Calculated properties

compound & symmetry & system & theory & calculated band gap [eV] & experimental value \\
\hline
NiAg5 & Cmmm & +1.5% biaxial strain in the (001) plane, other dimensions held & LDA (VWN) & 0.00 & - \\
GaPO4 & Cmcm & on the lattice of GaVO4 & LC-ωPBE & 10.14 & unstrained GaPO4 (P3121): band gap 7.1 eV \\
ScPdCuNi3 & R3m & - & DFT-HSE06 & 0.00 & - \\
Fe4Al3 & I4/mmm & - & BLYP & 0.00 & - \\
CaAgAsO4 & Cmcm & - & DFT-HSE06 & 3.11 & - \\
AlPSe3 & C2/m & - & rVV10 & 0.52 & - \\
KLiPdCl6 & P312 & -2.4% biaxial strain in the (11-20) plane & DFT-HSE06 & 2.65 & - \\
YSi2TaSe8 & I-4m2 & - & DD-r2SCANH & 1.02 & - \\
AgRu7 & P4/mmm & - & DFT-HSE06 & 0.00 & - \\
Zr3WSi2 & Fmm2 & - & DFT-HSE06 & 0.00 & - \\
BaSrPdO2Se & I4/mmm & - & PBEsol+DMFT & 0.00 & - \\
KAgSiF6 & P312 & on the lattice of RbAgSiF6 & HISS & 6.30 & - \\